r2SCAN gives Sn3W(PO4)6 [R3, #146] (remark: without LO-TO splitting) a highest optical phonon frequency at Γ of 1280 cm-1.
r2SCAN gives ScRhSi [Pnma, #62] (remark: without LO-TO splitting) a highest optical phonon frequency at Γ of 384 cm-1.
r2SCAN+rVV10 predicts that AgCd2InSe4 [I-42m, #121] (remark: without LO-TO splitting) has a highest optical phonon frequency at Γ of 209 cm-1.
r2SCAN+rVV10 gives Re2O4Cl5 [P1, #1] (remark: without LO-TO splitting) a highest optical phonon frequency at Γ of 1065 cm-1.
r2SCAN gives GeO2 [Cc, #9] (remark: without LO-TO splitting) a highest optical phonon frequency at Γ of 1009 cm-1. Experimentally, GeO2 (rutile, P42/mnm) has a highest zone-centre phonon of 870 cm⁻¹ (single crystal, nonpolarized backscattering Raman).
r2SCAN gives Ag2TiSnS4 [Pmn2_1, #31] (remark: without LO-TO splitting) a highest optical phonon frequency at Γ of 429 cm-1.
r2SCAN gives Gd4Zr3O12 [P1, #1] (remark: without LO-TO splitting) a highest optical phonon frequency at Γ of 701 cm-1.
r2SCAN+rVV10 predicts that NH4Gd(C2O4)2·H2O [P2/c, #13] (remark: without LO-TO splitting) has a highest optical phonon frequency at Γ of 3559 cm-1.
r2SCAN+rVV10 gives WMo3Te2S6 [P-6m2, #187] (remark: without LO-TO splitting) a highest optical phonon frequency at Γ of 457 cm-1.
r2SCAN+rVV10 gives RbVP2S7 [C2, #5] (remark: without LO-TO splitting) a highest optical phonon frequency at Γ of 599 cm-1.
r2SCAN gives KLi3PbO4 [P-1, #2] (remark: without LO-TO splitting) a highest optical phonon frequency at Γ of 604 cm-1.
r2SCAN gives La2O2(SeO3) [Pc] (remark: without LO-TO splitting) a highest optical phonon frequency at Γ of 820 cm-1.
r2SCAN+U+rVV10 gives WOCl3 [P42/mnm] (remark: has imaginary modes; without LO-TO splitting) a highest optical phonon frequency at Γ of 470 cm-1.
r2SCAN gives CaBiO3 [P2_1/c, #14] (remark: has imaginary modes; without LO-TO splitting) a highest optical phonon frequency at Γ of 572 cm-1.
r2SCAN predicts that BaAl2O(BO3)2 [R32] (remark: without LO-TO splitting) has a highest optical phonon frequency at Γ of 1293 cm-1.
r2SCAN gives Na2CuP4O12 [C2/c, #15] (remark: without LO-TO splitting) a highest optical phonon frequency at Γ of 1309 cm-1.